Calculated properties

When CuRhZn4 in I4/mmm, tetragonal is calculated with r²SCAN, the bulk modulus is 109 GPa.
When PbRhTa in F-43m, cubic is calculated with GW (G0W0@HSE06), the theoretical band gap is 1.41 eV.
When NdCsS2 in P63/mmc, hexagonal (+3% equibiaxial strain in (0001)) is calculated with PBEsol, the volume is 30.8 Å³/atom.
We ran PET-MAD-S 1.6 (machine-learned potential) on W2NbSi6 in C222, orthorhombic and found that its shear modulus (Hill average) is 150.0 GPa, its Young's modulus (Hill average) is 355.7 GPa, its Poisson's ratio (Hill average) is 0.186, its longitudinal speed of sound in a polycrystal is 6.754 km/s, its transverse speed of sound in a polycrystal is 4.195 km/s and its elastic Debye temperature is 576.5 K.
When TaAuCu in P-6m2 is calculated with EAM (force field), the elastic constant C44 is 17.62 GPa, the Poisson's ratio (Hill average) is 0.403, the longitudinal speed of sound in a polycrystal is 3.432 km/s, the transverse speed of sound in a polycrystal is 1.386 km/s and the elastic Debye temperature is 185.1 K.
We ran r2SCAN+rVV10 on Na2LaScSeS3 in Pm (-1% biaxial strain in the (010) plane) and found that its energy relative to the unstrained cell is 1.444 meV/atom and its mean in-plane stress, positive in tension is -1.012 GPa.
We ran PET-MAD-S 1.6 (machine-learned potential) on NbGaO4 in C2/m, monoclinic and found that its volume is 12.5 Å³/atom. Measurements on NbGaO4 (C2) find a volume of 12.59 Å³/atom (diffraction).
We ran PBEsol on W2TaZrSi2 in Fmm2, orthorhombic and found that its density of states within about 0.2 eV of the Fermi level is 0.756 states/eV per atom, its shear modulus (Hill average) is 114.8 GPa, its Young's modulus (Hill average) is 294.7 GPa, its Poisson's ratio (Hill average) is 0.283, its longitudinal speed of sound in a polycrystal is 5.540 km/s and its transverse speed of sound in a polycrystal is 3.047 km/s.